formula & space group & experiment & functional & shear modulus [GPa] & Young's modulus [GPa] & Poisson ratio & density [g/cm³] & hydrostatic bulk modulus [GPa] & universal anisotropy index \\
\hline
T′-CuPr₂O₄ & I4/mmm & bulk modulus = 165 GPa (powder, 30 K, X-ray diffraction under pressure) & DFT-r2SCAN & 66.5 & 173 & 0.30 & 6.92 & 144 & 0.96 \\
WMoSe3S & P3m1 & - & r²SCAN+rVV10 & 37.9 & 91.8 & 0.21 & 7.60 & 39.6 & 4.6 \\
PtAgAu6 & P4/mmm & - & DFT-r2SCAN & 27.3 & 77.3 & 0.42 & 18 & 159 & 0.98 \\
Ga₃Co₃Ge & R3̄m & - & DFT-r2SCAN & 76.3 & 198 & 0.30 & 8.40 & 163 & 0.50 \\
Nb₃Te₄ & P6₃/m & bulk modulus = 70 GPa (synchrotron powder X-ray diffraction in a diamond anvil cell) & r²SCAN+rVV10 & 41.1 & 102 & 0.24 & 7.20 & 65.0 & 0.53 \\
Pt₇Ca₃Si₂ & R3̄m & - & DFT-r2SCAN & 61.5 & 161 & 0.31 & 11.9 & 143 & 0.52 \\
FeBa₂S₃ & Pnma & - & r²SCAN+rVV10 & 27.9 & 70.7 & 0.27 & 4.50 & 50.4 & 0.12 \\
InNiCoSc & F4̄3m & - & DFT-r2SCAN & 73.1 & 183 & 0.25 & 7.55 & 123 & 0.39 \\